{"compound": "Ti₂MnSi₆ (titanium manganese silicide)", "space_group": "C222, orthorhombic", "method": "r²SCAN", "cell volume per atom [Å³ per atom]": 13.3}
{"compound": "NaFe₃H₆ (sodium iron hydride)", "space_group": "C2/m, monoclinic", "method": "r²SCAN", "theoretical density [g/cm³]": 3.46, "formation energy ΔE_cp relative to the most competing phases [meV atom⁻¹]": 77, "cohesive energy [eV/atom]": 2.91, "Fermi-level density of states [per eV per atom]": 0.21}
{"compound": "Na₂FeGaO₄ (sodium iron gallium oxide)", "space_group": "R3̄m, rhombohedral", "system": "transition: Curie", "method": "r2SCAN+U fit to orders", "θ_CW (fit to energies of magnetic configurations) [K]": 84}
{"compound": "CaSnF₆ (calcium tin fluoride)", "space_group": "Fm3̄m, cubic", "method": "r²SCAN", "cell volume per atom [Å³ per atom]": 18.7}
{"compound": "ZnPdF₆ (zinc palladium fluoride)", "space_group": "R3̄, rhombohedral", "expt.": "volume 12.10 Å³/atom (diffraction)", "method": "HSE", "cell volume per atom [Å³ per atom]": 12.8}
{"compound": "Cs₂Li₂CrSe₄ (cesium lithium chromium selenide)", "space_group": "Ibam, orthorhombic", "system": "double counting: following, kelvin: 600", "method": "PBEsol+DMFT at 600 K, paramagnetic", "PM-phase electronic gap within DMFT [eV]": 0.6, "largest long-time local moment (z component, paramagnetic DMFT) [μB]": 2.2, "largest DMFT instantaneous local moment m_inst along the spin quantisation axis [μB]": 2.66}
{"compound": "Ti4Cu5B6", "space_group": "Cmmm", "method": "GGA-PBE", "theoretical density [g/cm³]": 6.17, "formation energy ΔE_cp relative to the most competing phases [meV atom⁻¹]": 41, "cohesive energy [eV/atom]": 5.71, "Fermi-level density of states [per eV per atom]": 0.37}
{"compound": "BaIr₂Ge₂ (barium iridium germanide)", "space_group": "I4/mmm, tetragonal", "method": "r²SCAN", "shear elastic modulus [GPa]": 50, "Young's modulus [GPa]": 124}
{"compound": "beryllium arsenide", "space_group": "I4̄2d, tetragonal", "method": "diffusion Monte Carlo on cohesion (with LDA's fixed nodes, against r2SCAN)", "DMC correction to the cohesive energy [eV/atom]": -0.29}
{"compound": "H1 Na1 O6 P2", "space_group": "Cc, monoclinic", "method": "r²SCAN", "ΔH_f [eV/atom]": -2.11}
{"compound": "Br2 Co1 Pt1 S2", "space_group": "P3̄m1, trigonal", "method": "r2SCAN+rVV10", "calculated electronic band gap [eV]": 1.16}
{"compound": "SiH3F", "space_group": "Cmc21", "method": "r²SCAN", "cell volume per atom [Å³ per atom]": 14.4}
{"compound": "Ag1 Au1 Br2 Cl2", "space_group": "P2₁/c, monoclinic", "method": "rev-vdW-DF2", "theoretical density [g/cm³]": 5.73}
{"compound": "Ti-Mn-Cu-Sn compound TiMn₅Cu₃Sn", "space_group": "Cm, monoclinic", "method": "r2SCAN+rVV10", "theoretical density [g/cm³]": 7.28, "cohesive energy [eV/atom]": 3.88, "Fermi-level density of states [per eV per atom]": 0.41}
{"compound": "B1 N6 P3", "space_group": "Cc, monoclinic", "system": "no spin", "method": "GGA-PBE", "ΔH_f [eV/atom]": -0.34}
{"compound": "Ge1 O6 Pd1 Te1", "space_group": "P3̄1c, trigonal", "method": "r²SCAN", "magnetic moment [Bohr magnetons per atom]": 0.00}
{"compound": "Ag₃CuF₆ (silver copper fluoride)", "space_group": "P2₁/c, monoclinic", "method": "r2SCAN+rVV10", "ΔH_f [eV/atom]": -1.43}
{"compound": "W2Mn3B5", "space_group": "Cmcm", "method": "r²SCAN", "magnetic moment [Bohr magnetons per atom]": 0.00}
{"compound": "CsFeW₂O₈ (cesium iron tungsten oxide)", "space_group": "P3̄m1, trigonal", "method": "r2SCAN+U", "calculated electronic band gap [eV]": 3.00}
{"compound": "germanium(II) fluoride", "space_group": "P4₁2₁2, tetragonal", "expt.": "GeF2 (P212121): formation enthalpy -157.35 kcal/mol (298 K)", "method": "r2SCAN+rVV10", "ΔH_f [eV/atom]": -2.20}
{"compound": "BaAg₂SnSe₄ (barium silver tin selenide)", "space_group": "I222, orthorhombic", "method": "r²SCAN", "magnetic moment [Bohr magnetons per atom]": 0.00}
{"compound": "KSrRu₄As₄ (potassium strontium ruthenium arsenide)", "space_group": "P4/mmm, tetragonal", "method": "r²SCAN", "magnetic moment [Bohr magnetons per atom]": 0.00}
{"compound": "F12 P2 S4", "space_group": "P1̄, triclinic", "method": "r²SCAN", "cell volume per atom [Å³ per atom]": 16.5}
{"compound": "Sc₂NiPdP₂ (scandium nickel palladium phosphide)", "space_group": "Pmn2₁, orthorhombic", "method": "r²SCAN", "magnetic moment [Bohr magnetons per atom]": 0.00}
{"compound": "TlAu₃Se₂ (thallium gold selenide)", "space_group": "P3̄m1, trigonal", "method": "r2SCAN+rVV10", "theoretical density [g/cm³]": 10.10, "cohesive energy [eV/atom]": 3.31}
{"compound": "MgCr2O7", "space_group": "C2", "system": "element: Li", "method": "the filling of voids (a learned potential's choice of filling)", "lithium uptake in atoms per formula unit": 1}
{"compound": "ZnCoCr₄S₈ (zinc cobalt chromium sulfide)", "space_group": "F4̄3m, cubic", "method": "r²SCAN", "cell volume per atom [Å³ per atom]": 17.6}
{"compound": "LiCuBeGe (lithium copper beryllium germanide)", "space_group": "F4̄3m, cubic", "method": "r²SCAN", "cell volume per atom [Å³ per atom]": 11.9}
{"compound": "Br1 I1 Lu2 O2", "space_group": "P4mm, tetragonal", "method": "HSEsol", "calculated electronic band gap [eV]": 4.05}
{"compound": "TlBiO₂ (thallium bismuth oxide)", "space_group": "P2₁/m, monoclinic", "method": "HSE", "calculated electronic band gap [eV]": 1.92}
{"compound": "Ag2TaNbO6", "space_group": "P21/c", "method": "r²SCAN", "theoretical density [g/cm³]": 8.03, "formation energy ΔE_cp relative to the most competing phases [meV atom⁻¹]": 13, "cohesive energy [eV/atom]": 5.87}
{"compound": "Ag1 Cl1 F1", "space_group": "Pmmn, orthorhombic", "method": "r2SCAN+rVV10", "theoretical density [g/cm³]": 4.41, "cohesive energy [eV/atom]": 2.71}